Simulation summary

TaRh<sub>2</sub>Zn (No. 139) by r2SCAN meta-GGA -> shortest Rh–Zn distance 2.68 Å, shortest Ta–Rh distance 2.68 Å
LaNbO<sub>4</sub> (No. 36) by r2SCAN meta-GGA -> computed smallest direct gap 3.60 eV [measured: LaNbO4 (monoclinic fergusonite, C2/c): band gap 4.35 eV (powder, UV-vis diffuse reflectance)]
Ba<sub>2</sub>CaF<sub>6</sub> (No. 71) by r2SCAN shifted to the HSE06 gap -> refractive index n<sub>a</sub> at 589 nm 1.50, refractive index along the b axis at 589 nm 1.51, index of refraction for c-polarized light (589 nm) 1.51
AgCl4F (C2/c) by r2SCAN + SOC -> valence-band spin-splitting energy 0.00 meV, valence-band spin-splitting coefficient α 0.00 eV Å, spin splitting of the conduction band 0.00 meV, spin-splitting coefficient α<sub>CB</sub> 0.00 eV Å
Ba<sub>3</sub>PoSe<sub>2</sub> (No. 164) by r2SCAN+rVV10 shifted to the HSE06 gap -> zero-frequency electronic refractive index 2.31, high-frequency dielectric constant 5.33, real refractive index (589 nm) 2.51, zero-frequency electronic birefringence Δn(0) 0.006, Δn(589 nm) 0.017, direct absorption edge (α = 1 μm⁻¹) 2.48 eV
Rb<sub>2</sub>CeNpO<sub>6</sub> (No. 225) by HSE06 hybrid DFT -> computed smallest direct gap 3.49 eV
BaMg<sub>9</sub>Zn<sub>3</sub> (No. 12) by r2SCAN meta-GGA -> bulk modulus K 41 GPa
Mg<sub>3</sub>RhAu (No. 63) by r2SCAN meta-GGA -> ε<sub>2</sub>^inter(0.5 eV) 58, ε<sub>2</sub>^inter(0.75 eV) 38, ε<sub>2</sub>^inter(1 eV) 30, ε<sub>2</sub>^inter(1.25 eV) 19, ε<sub>2</sub>^inter(1.5 eV) 14, ε<sub>2</sub>^inter(2 eV) 11
Rb3K3HgF8 (R-3m) by r2SCAN meta-GGA -> energy above the convex hull 14 meV/atom, cohesive energy per atom 3.48 eV per atom, volumetric mass density 3.77 g/cm3, formation energy with SOC -2.652 eV per atom
Rh2AgGa2 (P4/mbm) by r2SCAN meta-GGA -> abs. cross section per particle volume (small sphere in water, 400–700 nm) 24 μm²/μm³, abs. cross section per particle volume (small sphere in water, 700–1350 nm) 5.8 μm²/μm³
PdGeTeO<sub>6</sub> (No. 163) by r2SCAN meta-GGA -> E<sub>f</sub> -1.12 eV per atom
TiSnS<sub>4</sub> (No. 12), 119Sn Mössbauer effect by r2SCAN+rVV10 -> δ(Sn) relative to CaSnO<sub>3</sub> or SnO<sub>2</sub> 1.09 mm/s, electric quadrupole splitting at the tin nucleus -0.48 mm/s, EFG V<sub>zz</sub> (Sn) 5.77 ×10²¹ V/m², (V<sub>xx</sub> − V<sub>yy</sub>)/V<sub>zz</sub> at the Sn site 0.09